First-principles data

MnZnS2 (Cm), -1% biaxial strain in the (010) plane by GGA-PBEsol => maximum local spin moment 3.967 Bohr magnetons, elastic strain energy 1.438 meV atom⁻¹, mean in-plane stress σ∥ (positive = tensile) -1.113 GPa
Cs3LuBr6 (Fm-3m), pressurized to 1 GPa by RPBE => calculated band-gap energy 4.60 eV
BiSbTe3, nanosheet, -0.5% equibiaxial in-plane strain by GGA-PBEsol => reciprocal of the direction-averaged inverse hole effective mass 0.475 mₑ, elastic strain energy 0.384 meV atom⁻¹, average in-plane stress σ2D (+ tensile, − compressive) -0.377 N/m
pyrargyrite (Ag3SbS3) (R3c), pressurized to 2 GPa by GGA-PBE (remark: without LO-TO splitting) => maximum zone-center phonon frequency (no LO-TO splitting) 322 cm⁻¹; vs measured: Ag3SbS3 (R3c) at ambient pressure: highest zone-centre phonon = 322 cm⁻¹ (powder, 77 K, infrared absorption)
HfSSe, nanosheet, +0.5% equibiaxial in-plane strain by HSE06@PBE => calculated band-gap energy 1.61 eV
AlBN2 (P3m1) by GGA-PBE => atomic volume 8.3 Å^3/atom
Hf2NbCN2 (Immm) by PET-MAD-S 1.6 (machine-learned potential) (remark: without LO-TO splitting) => maximum zone-center phonon frequency (no LO-TO splitting) 639 cm⁻¹
C15 MgZn2 (Fd-3m) by r²SCAN => heat of formation -0.15 eV/atom; vs measured: MgZn2 (P63/mmc): formation enthalpy = -32.7 kJ/mol, or -0.113 eV/atom (298 K, tin solution calorimetry)
Ni4GeSi3 (R3), -0.5% biaxial strain in the (11-20) plane by r²SCAN => calculated band-gap energy 0.00 eV
NbAg (P4/nmm) by GGA-PBE => atomic volume 18.3 Å^3/atom
Al4SbPS3 (P-6m2), pressurized to 8 GPa by PBE+D3(BJ) => atomic volume 18.7 Å^3/atom
Mg3FeB8 (Cmmm), biaxially strained by +1.5% in the (001) plane, cell otherwise fixed by PET-OMat-S (machine-learned potential) => elastic strain energy 4.905 meV atom⁻¹, mean in-plane stress σ∥ (positive = tensile) 5.557 GPa